With r²SCAN, we obtain for a neutral Ag vacancy (next to 4 Ag, 4 Al and 4 Cu) in Ag4CuAl3 (space group P2/m) (32-atom cell) an electronic density of states near the Fermi level (within about 0.4 eV) of 0.253 states/eV per atom.
With BEEF-vdW, we obtain for a Hf substitutional on Ta in Ta3Ni (space group Pm-3n, cubic) (1 in 24) an electronic density of states near the Fermi level (within about 0.4 eV) of 0.987 states/eV per atom.
With vdW-DF3-opt2, we obtain for a neutral Sc-on-Zn antisite in Sc2HfZn6 (space group P6/mmm) (27-atom cell) an electronic density of states near the Fermi level (within about 0.4 eV) of 0.630 states/eV per atom.
Calculations on a neutral Pt-site vacancy in BaPtIn5 (space group P4/mmm, tetragonal) (28-atom cell) with GGA-PBEsol yield an electronic density of states near the Fermi level (within about 0.4 eV) of 0.403 states/eV per atom.
Calculations on Ta2NbMo3 (space group P4/mmm, tetragonal) with DFT-LDA yield an electronic density of states near the Fermi level (within about 0.4 eV) of 0.739 states/eV per atom.
Calculations on a neutral P vacancy (next to 5 Re) in Re3P4 (space group P-1) (35-atom cell) with HSE yield an electronic density of states near the Fermi level (within about 0.4 eV) of 0.309 states/eV per atom.
When Co20Al3B6 (Fm-3m) is measured, the ordered moment is 0.6 μB (for Co, thermomagnetic measurement). With r²SCAN, we obtain for tau-Co20Al3B6 an electronic density of states near the Fermi level (within about 0.4 eV) of 0.875 states/eV per atom, a spin polarization near the Fermi level of -52.77 % and a highest spin moment of any atom of 1.544 μB.
With r²SCAN, we obtain for a Cu substitutional on Rh (next to 2 Al and 10 Rh) in Rh7Al (space group Fm-3m, cubic) (1 in 28) an electronic density of states near the Fermi level (within about 0.4 eV) of 0.944 states/eV per atom.